With GGA-PBE, we obtain for strontium aluminum niobate (P4/mmm, tetragonal) ((001) plane strained biaxially by -1.6%) a calculated smallest direct gap of 1.208 eV.
Calculations on diopside (calcium magnesium disilicate) (C2/c, monoclinic) (uniaxial strain ε = -1.5% along [010]) with GGA-PBE yield a volume of 11.3 Å³/atom. In experiments on unstrained CaMgSi2O6 (C2/c), the volume is 10.93 Å³/atom (10 K, diffraction).